Simulation summary

At the DFT (PBEsol) level, tetragonal AlIn2GaAs4 in P-42m (under uniaxial strain of -0.8% in the [001] direction) (remark: without LO-TO splitting) shows a highest zone-center phonon frequency of 336 cm⁻¹.
According to r2SCAN meta-GGA, monoclinic GaAlS3 in Cc ((001) plane strained biaxially by +0.75%) has a hole mass (harmonic mean over directions) of 1.454 m_e, an energy relative to the unstrained cell of 0.369 meV/atom and a mean in-plane stress, positive in tension of 0.502 GPa.
At the DFT (PBEsol) level, trigonal BaGa2H2 in P-3m1 (under uniaxial strain of -3% in the [0001] direction) shows a volume of 16.5 Å³ per atom. Measurements on unstrained BaGa2H2 (P-3m1) find a volume of 17.40 Å³/atom (diffraction).
According to PET-OMAD-S (machine-learned potential), tetragonal AlBAs2 in P-4m2 has a volume of 18.0 Å³ per atom.
According to PET-OMat-S (machine-learned potential), orthorhombic LaAsTe in Pnma ((001) plane strained biaxially by +3.6%) has a volume of 30.3 Å³ per atom. When unstrained LaAsTe (Pnma) is measured, the volume is 28.05 Å³/atom (153 K, diffraction).
At the DFT (PBEsol) level, rhombohedral Sc2BiAlO6 in R3 shows a formation energy of -2.80 eV per atom.
At the MACE-MPA-0 (machine-learned potential) level, monoclinic GeZn6O7 in C2/m shows a lowest optical phonon at the zone centre (negative if imaginary) of -162.7 cm⁻¹.
According to HSE06@PBE, hexagonal InAlS3 in P63/mmc (under uniaxial strain of -1% in the [11-20] direction) has a calculated smallest direct gap of 2.232 eV.
At the DFT (PBE) level, half-Heusler HfNiSi ((001) plane strained biaxially by -3%) shows a mean electron effective mass of 0.70 electron masses.
At the PET-OMAD-S+D3(BJ) (machine-learned potential) level, orthorhombic Hf2SnGeO8 in Immm shows a volume of 11.4 Å³ per atom.
At the PBE0@PBE level, trigonal ordered SnS1.5Se0.5 in P3m1 shows a calculated smallest direct gap of 2.476 eV.
According to DFT (PBE), trigonal ordered Cd0.25Zn0.75S in P3m1 has a lattice constant a of 3.920 Å, a lattice constant c of 12.96 Å, a density of 4.206 g/cm³, a mean distance to the nearest neighbour of 2.378 Å, a shortest distance from Cd to its first shell of neighbours of 2.502 Å and a longest distance from Cd to its first shell of neighbours of 2.550 Å.